According to DFT-r2SCAN, monoclinic InGa3As3N (Pm) has a ρ_calc of 5.648 g/cm³, a mean nearest-neighbor separation of 2.229 Å, an a-axis length of 6.339 Å, a unit cell dimension b of 3.891 Å, a lattice constant c of 6.707 Å and a lattice parameter β (conventional cell) of 90.28 degrees.
Experiment gives LaTaO4 (monoclinic P21/c) at ambient pressure a static permittivity of 21.2 (ceramic, 300 K, infrared reflectivity fit). At the DFT-PBEsol level, LaTaO4 (I41/a) (at 1.5 GPa) shows a static k value of 18.